Simulation summary

The (100) surface plane of LiSc3Te4 (lithium scandium telluride) (I4/mmm, No. 139) was studied in DFT (r2SCAN) (remark: on (100), next to Sc), where its r2SCAN energy of NH3 fragments coadsorbed on neighboring sites equals -0.63 eV.
Dy2AgO4 (Cmce) was studied in r²SCAN+rVV10, where its crystallographic density D_x equals 8.80 g/cm3 and its formation energy ΔE_cp relative to the most competing phases equals 11 meV/atom.
Within hybrid DFT (HSE06), BaGe4O9 (P321, No. 150) is found to have a V/N of 13.3 Å³ per atom. In the lab, BaGe4O9 (P3) shows a volume of 13.17 Å³/atom (diffraction).
Within DFT (r2SCAN), intermetallic Sc3HfIr4 (P4/mmm, No. 123) is found to have a shear modulus μ of 82 GPa and a Young's modulus (Y) of 213 GPa.
Within DFT (r2SCAN), intermetallic Mg6AuIn3 (P4/mmm, No. 123) is found to have a ΔH_f of -0.20 eV/atom.
monoclinic double perovskite Sr2CaMoO6 was studied in the study of doping limits (r²SCAN, against HSE06's band edges), where its n-type Fermi-level pinning position below the conduction band edge equals -0.57 eV, its Fermi-level limit for hole doping, measured upward from the top of the valence band equals 1.72 eV and its lower of the n-type and p-type doping limits equals -0.57 eV.
spinel MgRh2O4 (Fd-3m, No. 227) was studied in DFT (r2SCAN), where its ΔH_f equals -1.51 eV/atom.
MgZnSe2 (magnesium zinc selenide) (Pmn2_1, No. 31) was studied in DFT (r2SCAN), where its ε_∞ (r2SCAN) equals 5.19.